DFT results

With DFT-HSE06, we obtain for GaSnO4B (Pnma, orthorhombic) a calculated band gap of 3.9 eV. Calculations on CsYCdSe3 (Cmcm) with DFT-r2SCAN yield a net moment of 0.0 μB per atom. Calculations on PtCa3Sr (Amm2, orthorhombic) with r2SCAN, from the optical spectrum yield a plasma energy of the free electrons of 2.84 eV. With isotropic Eliashberg theory in PBEsol, we obtain for Cu2YLiP2 (P-3m1, trigonal) a superconducting temperature by isotropic Eliashberg theory of 0.0 K. With r2SCAN, from the optical spectrum, we obtain for Mg2PdGa (F-43m) a plasma energy of the free electrons of 6.94 eV. Calculations on PbGa5Ba5 (P-6m2, hexagonal) with DFT-r2SCAN yield an energy of formation of -0.6 eV per atom. Calculations on PdPS (Pbcn, orthorhombic) with DFT-r2SCAN yield a net moment of 0.0 μB per atom. Calculations on ordered Cs0.2Na0.2Li0.6Cl (Amm2, orthorhombic) with DFT-r2SCAN (remark: without LO-TO splitting) yield a top optical phonon of 404 cm⁻¹. Calculations on UKO3F (I4mm, tetragonal) with DFT-HSE06 yield a calculated band gap of 3.5 eV. With the Bethe-Salpeter equation (on r2SCAN's bands), we obtain for VHgAsO6 (P3, trigonal) a binding energy of the lowest singlet exciton by the Bethe-Salpeter equation of 0.271 eV, a height of the first bright exciton above the lowest singlet of 0.000 meV, a total oscillator strength of the first bright exciton of 0.39 per nm³ and a height of the lowest singlet exciton above the lowest triplet of 60.2 meV. Calculations on GaZn2CuS4 (Pmn2_1, orthorhombic) with DFT-r2SCAN yield a volume of 19 Å³ per atom. Experiment gives GaZn2CuS4 (I-42m) a volume of 19.03 Å³/atom (299 K, diffraction). Calculations on CrScB4 (P6/mmm, hexagonal) with DFT-r2SCAN yield a net moment of 0.0 μB per atom.